{"compound": "NbZrCN", "space_group": "R3m", "system": "under uniaxial strain of +2% in the [11-20] direction", "method": "PET-MAD-S 1.6 (machine-learned potential)", "energy relative to the unstrained cell [meV/atom]": 4.821, "uniaxial stress, positive in tension [GPa]": 6.668}
{"compound": "Ba3C", "space_group": "P6_3/mcm", "system": "(0001)-plane biaxial strain: -0.5%", "method": "RPBE", "density of states within about 0.2 eV of the Fermi level [states/eV per atom]": 0.714, "energy relative to the unstrained cell [meV/atom]": 0.209, "mean in-plane stress, positive in tension [GPa]": -0.163}
{"compound": "Ni12PdFeMn2", "space_group": "Pmmm", "method": "PW91", "density of states within about 0.4 eV of the Fermi level [states/eV per atom]": 1.128, "spin polarisation near the Fermi level [%]": -25.00, "largest spin moment on one atom [μB]": 3.095}
{"compound": "HgCd2F6", "space_group": "P-3m1", "system": "(0001)-plane biaxial strain: +1.5%", "method": "r²SCAN", "volume [Å³/atom]": 13.7}
{"compound": "indium monoarsenide", "space_group": "P6_3/mmc", "experiment": "InAs (F-43m): formation enthalpy -58.6 kJ/mol, or -0.304 eV/atom (298 K)", "method": "BLYP", "formation energy [eV/atom]": 0.04}
{"compound": "Sn2Mn2Y3", "space_group": "Pbcm", "method": "PBE", "lattice constant a [Å]": 6.000, "lattice constant b [Å]": 8.122, "lattice constant c [Å]": 13.63}
{"compound": "PtTiSe4", "space_group": "P2/m", "system": "at p = 4 GPa", "method": "rev-vdW-DF2", "remark": "doubtful", "density of states within about 0.2 eV of the Fermi level [states/eV per atom]": 0.296}
{"compound": "ordered In0.25Ga0.75Te", "space_group": "P3m1", "method": "PBE+rVV10L", "formation energy [eV/atom]": -0.30}
{"compound": "Pt3CoGe2Si2", "space_group": "Pm", "method": "PBEsol", "volume [Å³/atom]": 14.6}
{"compound": "beta-titanium", "method": "RPBE", "density of states within about 0.2 eV of the Fermi level [states/eV per atom]": 2.163, "mean Fermi velocity [10⁵ m/s]": 3.098}
{"compound": "Pt2CoFe", "space_group": "Cmmm", "method": "PBEsol", "density of states within about 0.4 eV of the Fermi level [states/eV per atom]": 0.988, "spin polarisation near the Fermi level [%]": -47.10, "largest spin moment on one atom [μB]": 2.960}
{"compound": "tetragonal zirconium trialuminide", "system": "at p = 5 GPa", "experiment": "ZrAl3 (I4/mmm) at ambient pressure: volume 17.34 Å³/atom (diffraction)", "method": "LDA", "volume [Å³/atom]": 15.9}
{"compound": "AgLi2P", "space_group": "P6_3/mmc", "system": "at p = 3 GPa", "method": "PBE", "volume [Å³/atom]": 14.9}
{"compound": "Co2HfSi2", "space_group": "I4/mmm", "method": "r²SCAN", "density of states within about 0.2 eV of the Fermi level [states/eV per atom]": 0.425}
{"compound": "cuprite (red copper oxide)", "system": "(001) in-plane biaxial strain of +4.5%, no out-of-plane cell relaxation", "experiment": "unstrained Cu2O (cuprite, Pn-3m): highest zone-centre phonon 605 cm⁻¹ (single crystal, infrared reflectance with Kramers-Kronig transformation)", "method": "PET-OMAD-S+D3(BJ) (machine-learned potential)", "remark": "without LO-TO splitting", "highest zone-center phonon [cm-1]": 589}
{"compound": "TiCdCu2Te4", "space_group": "I-42m", "method": "PBE", "lattice constant a [Å]": 6.211, "lattice constant c [Å]": 12.30, "density [g/cm³]": 5.583, "mean distance to the nearest neighbour [Å]": 2.649, "shortest distance from Cd to its first shell of neighbours [Å]": 2.867, "longest distance from Cd to its first shell of neighbours [Å]": 2.867}
{"compound": "ordered ZnS0.75Te0.25", "space_group": "P3m1", "method": "PBEsol+D3", "electron effective mass [m_e]": 0.15}
{"compound": "Sn5Co6Er3", "space_group": "Immm", "method": "PBE", "volume [Å³/atom]": 18.2}
{"compound": "PbSnSi6", "space_group": "R3m", "method": "PBE", "bulk modulus [GPa]": 65}
{"compound": "AlGa2InO6", "space_group": "Cm", "system": "at p = 6 GPa", "method": "r²SCAN", "calculated smallest direct gap [eV]": 3.043}
{"compound": "NbW4", "space_group": "Fmmm", "method": "PET-OMat-S (machine-learned potential)", "shear modulus (Hill average) [GPa]": 113.2, "Young's modulus (Hill average) [GPa]": 297.7, "Poisson's ratio (Hill average)": 0.315, "longitudinal speed of sound in a polycrystal [km/s]": 5.017, "transverse speed of sound in a polycrystal [km/s]": 2.608, "elastic Debye temperature [K]": 341.2}
{"compound": "PbSnGe2", "space_group": "P-4m2", "system": "(110)-plane biaxial strain: -0.5%", "method": "MACE-MPA-0 (machine-learned potential)", "energy relative to the unstrained cell [meV/atom]": 0.198, "mean in-plane stress, positive in tension [GPa]": -0.211}
{"compound": "MgTa11Si8", "space_group": "P4/m", "method": "PBE", "density of states within about 0.4 eV of the Fermi level [states/eV per atom]": 0.374}
{"compound": "MoTi", "space_group": "C2/m", "method": "LDA", "density of states within about 0.2 eV of the Fermi level [states/eV per atom]": 1.366}
{"compound": "SrLiP", "space_group": "P-62m", "method": "PET-OMat-S (machine-learned potential)", "remark": "without LO-TO splitting", "highest zone-center phonon [cm-1]": 330}
{"compound": "Sn2GeSeTe2", "space_group": "P3m1", "method": "PET-OMat-S (machine-learned potential)", "bulk modulus [GPa]": 29}
{"compound": "NbAg3S4", "space_group": "P-43m", "method": "PET-MAD-S 1.6 (machine-learned potential)", "formation energy [eV/atom]": -0.58}
{"compound": "Co9WTa2", "space_group": "R3m", "system": "under uniaxial strain of -0.75% in the [0001] direction", "method": "PBEsol", "lattice constant a [Å]": 5.078, "lattice constant c [Å]": 18.28, "density [g/cm³]": 13.13, "mean distance to the nearest neighbour [Å]": 2.448, "shortest distance from Ta to its first shell of neighbours [Å]": 2.526, "longest distance from Ta to its first shell of neighbours [Å]": 2.573}
{"compound": "WGeSi", "space_group": "C2/m", "method": "BLYP", "remark": "doubtful", "density of states within about 0.2 eV of the Fermi level [states/eV per atom]": 0.167}
{"compound": "Ir3Ni5Ge2Si6", "space_group": "Pm", "system": "-2% biaxial strain in the (001) plane", "method": "PBE", "volume [Å³/atom]": 13.4}
{"compound": "NbScCa2O6", "space_group": "P4/mmm", "method": "MACE-MPA-0 (machine-learned potential)", "remark": "without LO-TO splitting", "highest zone-center phonon [cm-1]": 800}
{"compound": "Mg2GeSiO6", "space_group": "Cc", "method": "SevenNet-0 (machine-learned potential)", "lowest optical phonon at the zone centre (negative if imaginary) [cm⁻¹]": 91.99}